Computed values

At the DFT-PBEsol level, Y₆TeO₁₂ (R3̄, #148) shows a lattice constant a of 9.733 Å, a lattice constant c of 9.292 Å, a density of 5.574 g/cm³ and a mean distance to the nearest neighbour of 2.098 Å.
According to DFT-r2SCAN, the rubidium lithium iridium bromide Rb₂LiIrBr₆ (P3̄m1, #164) (-1.2% biaxial strain in the (11-20) plane) has a lattice constant a of 7.340 Å, a lattice constant c of 6.365 Å, a density of 4.709 g/cm³, a mean distance to the nearest neighbour of 2.742 Å, a shortest distance from Br to its first shell of neighbours of 2.509 Å and a longest distance from Br to its first shell of neighbours of 2.684 Å.
At the DFT-r2SCAN level, SrCaGe₂Se₄ (P2/m, #10) (+1.2% biaxial strain in the (001) plane) shows a lattice constant a of 7.310 Å, a lattice constant b of 4.218 Å, a lattice constant c of 7.185 Å, a density of 4.691 g/cm³, a mean distance to the nearest neighbour of 2.916 Å and a shortest distance from Ca to its first shell of neighbours of 2.991 Å.
At the DFT-r2SCAN level, wurtzite MgTe (-0.75% biaxial strain in the (0001) plane) shows a lattice constant a of 4.539 Å, a lattice constant c of 7.495 Å, a density of 3.773 g/cm³, a mean distance to the nearest neighbour of 2.786 Å, a shortest distance from Te to its first shell of neighbours of 2.786 Å and a longest distance from Te to its first shell of neighbours of 2.800 Å. When unstrained MgTe (P63mc) is measured, a = 4.54, c = 7.395 Å. When unstrained MgTe (wurtzite, P63mc) is measured, the density is 3.85 g/cm³.
At the DFT-r2SCAN level, ZB GaAs shows a lattice constant a of 5.667 Å, a density of 5.279 g/cm³, a mean distance to the nearest neighbour of 2.454 Å, a shortest distance from As to its first shell of neighbours of 2.454 Å and a longest distance from As to its first shell of neighbours of 2.454 Å. As measured, it has a = 5.65 Å (unstrained) and a density of 5.32 g/cm³ (cubic, 298 K).
According to DFT-r2SCAN, NbPt₂ intermetallic (I4/mmm, #139) has a lattice constant a of 3.400 Å, a lattice constant c of 8.424 Å, a density of 16.47 g/cm³ and a mean distance to the nearest neighbour of 2.749 Å.
At the DFT-HSE06 level, the thallium zirconium bromide Tl₂ZrBr₆ (C2/m, #12) shows a lattice constant a of 13.18 Å, a lattice constant b of 7.594 Å, a lattice constant c of 7.805 Å, a density of 5.091 g/cm³, a mean distance to the nearest neighbour of 2.806 Å and a β of the conventional cell of 125.1 °.
At the DFT-HSE06 level, the cesium rubidium potassium hydride CsRb₂KH₄ (P4/mmm, #123) (-3% biaxial strain in the (001) plane) shows a lattice constant a of 5.890 Å, a lattice constant c of 6.134 Å, a density of 2.708 g/cm³, a mean distance to the nearest neighbour of 2.945 Å, a shortest distance from H to its first shell of neighbours of 2.945 Å and a longest distance from H to its first shell of neighbours of 3.067 Å.
At the DFT-r2SCAN level, Mg2Rh3In (Cmmm) (-0.75% uniaxial strain along [100]) shows a lattice constant a of 4.384 Å, a lattice constant b of 13.26 Å, a lattice constant c of 3.155 Å, a density of 8.549 g/cm³, a mean distance to the nearest neighbour of 2.691 Å and a shortest distance from Rh to its first shell of neighbours of 2.686 Å.
According to DFT-r2SCAN, the molybdenum phosphide MoP₂ (C2/m, #12) (+1.5% biaxial strain in the (001) plane) has a lattice constant a of 8.605 Å, a lattice constant b of 3.217 Å, a lattice constant c of 7.453 Å, a density of 5.850 g/cm³, a mean distance to the nearest neighbour of 2.407 Å and a shortest distance from P to its first shell of neighbours of 2.217 Å. In experiments on MoP2 (C2/m), c = 7.472 Å (X-ray diffraction, on the paper's own axes).
At the DFT-HSE06 level, the rubidium gold hydride Rb₂AuH₅ (I4mm, #107) shows a lattice constant a of 5.998 Å, a lattice constant c of 9.006 Å, a density of 3.823 g/cm³, a mean distance to the nearest neighbour of 2.015 Å, a shortest distance from Rb to its first shell of neighbours of 3.008 Å and a longest distance from Rb to its first shell of neighbours of 3.181 Å.
At the DFT-PBEsol level, Ag₂Te₂Se (C2/m, #12) shows a lattice constant a of 7.213 Å, a lattice constant b of 4.081 Å, a lattice constant c of 8.909 Å, a density of 7.240 g/cm³, a mean distance to the nearest neighbour of 2.753 Å and a β of the conventional cell of 105.9 °.
At the DFT-r2SCAN level, Ba2Zn2GePb (Amm2) (remark: doubtful: the k-mesh, or the interpolation on it, may be too coarse) shows a lattice constant a of 9.903 Å.
According to DFT-r2SCAN, the strontium lanthanum palladium antimonide SrLaPd₂Sb₂ (P3̄m1, #164) has a lattice constant a of 4.574 Å, a lattice constant c of 8.779 Å, a density of 7.130 g/cm³ and a mean distance to the nearest neighbour of 2.902 Å.
At the DFT-r2SCAN level, B₃As₂Sb (I4̄m2, #119) (-1% biaxial strain in the (001) plane) shows a lattice constant a of 3.460 Å, a lattice constant c of 14.95 Å, a density of 5.642 g/cm³, a mean distance to the nearest neighbour of 2.110 Å, a shortest distance from As to its first shell of neighbours of 2.086 Å and a longest distance from As to its first shell of neighbours of 2.097 Å.
At the HSE06+D3 level, C₂BiO₃ (C2/m, #12) shows a lattice constant a of 10.14 Å, a lattice constant b of 7.908 Å, a lattice constant c of 4.313 Å, a density of 5.439 g/cm³, a mean distance to the nearest neighbour of 1.534 Å and a β of the conventional cell of 97.01 °.
According to DFT-PBEsol, the scandium aluminum nitride ScAlN₂ (R3m, #160) (+1% uniaxial strain along [0001]) has a lattice constant a of 3.242 Å, a lattice constant c of 16.36 Å, a density of 3.342 g/cm³, a mean distance to the nearest neighbour of 1.953 Å, a shortest distance from N to its first shell of neighbours of 1.904 Å and a longest distance from N to its first shell of neighbours of 2.140 Å.
According to HSE06+D3, LuHAt₂ (P6₃/mmc, #194) (at 1 GPa) has a lattice constant a of 3.957 Å, a lattice constant c of 15.64 Å, a density of 9.332 g/cm³, a mean distance to the nearest neighbour of 2.714 Å, a shortest distance from H to its first shell of neighbours of 2.285 Å and a longest distance from H to its first shell of neighbours of 2.285 Å.
According to DFT-PBEsol, the calcium indium silicide CaIn₂Si₂ (C2/m, #12) has a lattice constant a of 7.566 Å, a lattice constant b of 4.387 Å, a lattice constant c of 7.124 Å, a density of 4.577 g/cm³, a mean distance to the nearest neighbour of 2.732 Å and a mean distance from Si to its 7 nearest neighbours of 2.859 Å.
At the r²SCAN+D3(BJ) level, α-Bi2SeO5 (Aem2) (+3% biaxial strain in the (001) plane) shows a lattice constant a of 11.70 Å, a lattice constant b of 16.76 Å, a lattice constant c of 5.397 Å, a density of 7.244 g/cm³, a mean distance to the nearest neighbour of 1.931 Å and a shortest distance from Se to its first shell of neighbours of 1.695 Å. When Bi2SeO5 (Aem2) is measured, a = 11.425, b = 16.244, c = 5.487 Å (293 K, diffraction, on the paper's own axes).
According to DFT-r2SCAN, Sn₂Pb₂CGe₃ (Pmm2, #25) has a lattice constant a of 4.158 Å, a lattice constant b of 4.255 Å, a lattice constant c of 12.07 Å, a density of 6.855 g/cm³ and a mean distance to the nearest neighbour of 2.541 Å.
According to DFT-r2SCAN, monoclinic Bi₂O₃ (at 10 GPa) has a lattice constant a of 5.817 Å, a lattice constant b of 7.627 Å, a lattice constant c of 7.233 Å, a density of 10.44 g/cm³, a mean distance to the nearest neighbour of 2.161 Å and a shortest distance from O to its first shell of neighbours of 2.150 Å. In the lab, Bi2O3 (monoclinic alpha, P21/c) shows a = 5.849, b = 8.166, c = 7.51 Å (P21/c setting, on the paper's own axes). In the lab, Bi2O3 (α, P21/c) at ambient pressure shows a density of 9.4 g/cm³ (X-ray density).
At the DFT-HSE06 level, the calcium zirconium oxide CaZrO₃ (Cmcm, #63) shows a lattice constant a of 3.170 Å, a lattice constant b of 10.41 Å, a lattice constant c of 7.646 Å, a density of 4.721 g/cm³, a mean distance to the nearest neighbour of 2.138 Å and a mean distance from Zr to its 6 nearest neighbours of 2.104 Å. Experimentally, CaZrO3 (perovskite type, Pnma) has a density of 4.621 g/cm³ (X-ray cell volume).
According to r²SCAN+rVV10, SnGe₃S₄ (Pm, #6) (+1.2% biaxial strain in the (001) plane) has a lattice constant a of 4.485 Å, a lattice constant b of 3.738 Å, a lattice constant c of 10.63 Å, a density of 4.331 g/cm³, a mean distance to the nearest neighbour of 2.456 Å and a shortest distance from Sn to its first shell of neighbours of 2.612 Å.
According to DFT-r2SCAN, RbHgBiBr3Cl3 (P1) has a lattice constant a of 7.147 Å, a lattice constant b of 7.253 Å and a density of 4.204 g/cm³.
According to DFT-r2SCAN, the tin oxide Sn₂O₃ (P2₁/c, #14) (-2.25% biaxial strain in the (001) plane) has a lattice constant a of 7.234 Å, a lattice constant b of 5.281 Å, a lattice constant c of 7.784 Å, a density of 6.952 g/cm³, a mean distance to the nearest neighbour of 2.060 Å and a shortest distance from Sn to its first shell of neighbours of 2.026 Å.
According to DFT-r2SCAN, Ag2ZnIn (Cmmm) has a lattice constant a of 5.952 Å, a lattice constant b of 7.837 Å, a lattice constant c of 3.073 Å, a density of 9.175 g/cm³ and a mean distance to the nearest neighbour of 2.901 Å.
At the DFT-r2SCAN level, Mg3Pt2PdGa3 (P-62m) shows a lattice constant a of 6.854 Å, a lattice constant c of 3.717 Å, a density of 8.551 g/cm³ and a mean distance to the nearest neighbour of 2.633 Å.
At the DFT-r2SCAN level, Sn₂Si₇C (R3m, #160) (-0.75% biaxial strain in the (0001) plane) shows a lattice constant a of 3.837 Å, a lattice constant c of 47.95 Å, a density of 3.635 g/cm³, a mean distance to the nearest neighbour of 2.265 Å, a shortest distance from Si to its first shell of neighbours of 1.899 Å and a longest distance from Si to its first shell of neighbours of 2.618 Å.
According to r²SCAN+D3(BJ), the mercury bromide HgBr₂ (Cmc2₁, #36) has a lattice constant a of 4.508 Å, a lattice constant b of 6.864 Å, a lattice constant c of 12.54 Å, a density of 6.171 g/cm³, a mean distance to the nearest neighbour of 2.488 Å and a mean distance from Br to its nearest neighbour of 2.488 Å. Measurements on HgBr2 (Cmc21) find a = 4.628, b = 6.802, c = 12.476 Å (diffraction, on the paper's own axes) and a density of 6.05 g/cm³ (298 K).
At the DFT-r2SCAN level, the cadmium tin oxide CdSnO₃ (R3c, #161) shows a lattice constant a of 5.531 Å, a lattice constant c of 14.03 Å, a density of 7.481 g/cm³ and a mean distance to the nearest neighbour of 2.081 Å. Experiment gives CdSnO3 (perovskite type, Pnma) a density of 7.615 g/cm³ (X-ray cell volume).
At the DFT-r2SCAN level, Hf₂RhAu₃ intermetallic (P4mm, #99) shows a lattice constant a of 3.503 Å, a lattice constant c of 8.689 Å, a density of 16.37 g/cm³ and a mean distance to the nearest neighbour of 2.821 Å.